Calculated properties

At the RPBE level, tetragonal potassium dioxide in I4/mmm shows a formation energy from the elements of -0.77 eV atom⁻¹. When KO2 (I4/mmm) is measured, the formation enthalpy is -284.6 kJ/mol (298 K).
At the GGA-PBEsol level, orthorhombic cesium samarium cadmium selenide (CsSmCdSe3) in Cmcm shows a cell length a of 4.281 Å, a b of 15.812 Å and a cell length c of 11.114 Å. Experiment gives CsSmCdSe3 (Cmcm) a = 4.3, b = 15.779, c = 11.201 Å (153 K, diffraction, on the paper's own axes).
At the HSE06+D3 level, kyawthuite (bismuth antimonate) shows a formation energy from the elements of -1.43 eV atom⁻¹.
According to PBE0, orthorhombic cesium tin triiodide (CsSnI3) in Pnma (remark: it relaxed far from the starting structure) has a calculated band gap of 1.82 eV.
At the vdW-DF-cx level, Na2SiO3 in Cmc21 shows a calculated minimum direct band gap of 4.31 eV.
At the PBE0 level, hexagonal neodymium nickel boride (Nd3Ni13B2) in P6/mmm (remark: 4f moments left out) shows a total magnetic moment per atom of 0.01 Bohr magnetons per atom. Measurements on Nd3Ni13B2 (phase not stated) find a saturation moment per atom of 0.381 μB (4.2 K, at 9 T).
At the r2SCAN+rVV10 level, A15 Cr3Ir shows a longitudinal wave velocity vl of 5.48 km/s, a shear sound velocity of 3.17 km/s and a Debye temperature of 445 K. When Cr3Ir (Pm-3n) is measured, the Debye temperature is 449 K (calorimetric, specific heat).
At the r2SCAN+D3 level, Ba2YbTaO6 in Fm-3m shows a mean atomic volume of 14.7 Å³/atom. In the lab, it shows a volume of 14.77 Å³/atom (diffraction).
According to B3LYP, CdI2-type germanium diiodide (on the r2SCAN+rVV10 structure) (remark: it relaxed far from the starting structure) has a calculated minimum direct band gap of 3.09 eV. As measured, GeI2 (P-3m1) has a band gap of 2.59 eV (optical measurement).
According to revPBE+D3, HfGeO4 in I41/a has a calculated minimum direct band gap of 4.25 eV.
According to r2SCAN+D3, orthorhombic iron disilicide has a spin contribution to the Fe magnetic moment of 0.00 μB.
According to HSE, trigonal Rb3Sb2Br9 in P-3m1 has a cell length a of 7.979 Å and a cell length c of 9.757 Å. Measurements on it find a = 7.939, c = 9.718 Å (diffraction).